Simulation summary

Crystal  Space group  Case  expt.  Method  Remark  Result
Sn5MgO6  P4mm  +2.25% biaxial strain in the (001) plane  -  SCAN  -  hole mass (harmonic mean over directions) 1.471 m_e
HfS2  -  sheet, +3% uniaxial strain in its plane, at right angles to a shortest lattice vector, other dimensions held  -  MACE-MPA-0 (machine-learned potential)  -  lowest optical phonon at the zone centre (negative if imaginary) 141.3 cm⁻¹
CoFe  Cmmm, #65  -2% biaxial strain in the (001) plane  unstrained CoFe (Pm-3m): volume = 11.66 Å³/atom (diffraction)  EAM (force field)  -  volume 11.1 Å³/atom
FeCoAgPb  F-43m  at 12 GPa  -  r²SCAN  -  mean Fermi velocity 3.304 10⁵ m/s; largest spin moment on one atom 2.993 μB
Ta3CoPt2Al3  P-62c  -  -  GGA-PBE  -  largest spin moment on one atom 0.000 μB
CaMg₂As₂  P3̄m1, #164  +1.6% biaxial strain in the (0001) plane  -  r²SCAN  without LO-TO splitting  highest zone-center phonon 280 cm-1
ordered Hf₀.₅Zr₀.₅Mo₂  F4̄3m, #216  -  -  r2SCAN+D3(BJ)-ATM+SOC  -  volume 18.0 Å³/atom
YLaTaNbO₈  P2, #3  -  -  HSEsol  -  computed band gap 5.00 eV
β-tin germanium  I4₁/amd, #141  -  Ge (Fd-3m): volume = 22.63 Å³/atom (298 K, diffraction)  PET-OMat-S (machine-learned potential)  -  volume 19.3 Å³/atom
barium manganate(V)  R3̄m, #166  +1% uniaxial strain along [0001]  -  GGA-PBEsol  -  magnetic moment 0.31 μB/atom
rock salt zirconium carbide  Fm3̄m, #225  -  volume = 12.98 Å³/atom (298 K, diffraction)  GGA-PBEsol  -  volume 12.7 Å³/atom
ordered Cd₀.₅Hg₀.₅S  P4̄m2, #115  -  -  PW91  -  computed band gap 0.20 eV
MoMnO₄  Cmmm, #65  at 5 GPa  -  LDA  -  magnetic moment 0.38 μB/atom
TiSn₂S₂Se₄  P3m1, #156  -  -  PBE+D3(BJ)  -  lattice constant a 3.674 Å; lattice constant c 17.72 Å; density 5.331 g/cm³; mean distance to the nearest neighbour 2.619 Å; shortest distance from S to its first shell of neighbours 2.585 Å; longest distance from S to its first shell of neighbours 2.586 Å
NiCuIn₂  C2/m, #12  -  -  LDA  doubtful: it includes the strain energy of another functional's geometry  formation energy -0.15 eV/atom
hafnium germanate  I4₁/a, #88  -1.5% biaxial strain in the (001) plane  unstrained HfGeO4 (I41/a): volume = 10.34 Å³/atom (diffraction)  PET-OMAD-S+D3(BJ) (machine-learned potential)  -  volume 9.9 Å³/atom
MgAg₂SiS₄  P1, #1  -  -  r2SCAN+D4  doubtful: it includes the strain energy of another functional's geometry  formation energy -0.80 eV/atom
ZrTiGe2Si2  F222  -  -  GGA-PBEsol  -  density of states within about 0.2 eV of the Fermi level 0.367 states/eV per atom
BO2N  -  sheet  -  PBE0@PBE  doubtful  electron affinity 5.88 eV
MnFeP₂S₆  -  freestanding sheet  -  optB86b-vdW  -  work function 5.22 eV
Cd₆ZnS₇  Cm, #8  -  -  GLLB-SC  -  electron effective mass 0.17 m_e
Ga₂B₄N₃P₃  P3m1, #156  on the lattice of Al2B4N3P3  -  r2SCAN+rVV10  -  computed band gap 0.00 eV
C54-titanium disilicide  -  +1% biaxial strain in the (001) plane  -  GGA-PBE  -  density of states within about 0.2 eV of the Fermi level 0.372 states/eV per atom; energy relative to the unstrained cell 2.565 meV/atom; mean in-plane stress, positive in tension 3.116 GPa
tin carbide  P6̄m2, #187  -  -  r2SCAN+rVV10  -  volume 14.3 Å³/atom
SrSnF2I2  -  sheet, on the lattice of CaSnF2I2  -  HSE06  doubtful  ionization potential 6.35 eV
Hf₃S₄Se₂  -  freestanding sheet  -  GGA-PBEsol  -  ionization potential 5.96 eV
CdZnSn₂O₆  R3, #146  -  -  GGA-PBEsol  -  volume 12.2 Å³/atom
VTiCN  R3m, #160  +1% uniaxial strain along [1-100]  -  GFN1-xTB (tight binding)  -  energy relative to the unstrained cell 0.992 meV/atom; uniaxial stress, positive in tension 2.976 GPa
Ag2CoSn  P4/nmm  -  -  LDA  -  volume 15.7 Å³/atom
potassium zirconate  Pnma, #62  +2.25% shear strain between [001] and [010]  -  GGA-PBEsol  -  electron effective mass 0.52 m_e
ordered Ta₀.₅Nb₀.₅N  P6̄, #174  -  -  GGA-PBE  -  formation energy -1.18 eV/atom
alpha-gallium oxide  -  -1.2% biaxial strain in the (0001) plane  unstrained Ga2O3 (α (corundum), R-3c): smallest direct gap = 5.3 eV  r²SCAN  -  computed smallest direct gap 3.970 eV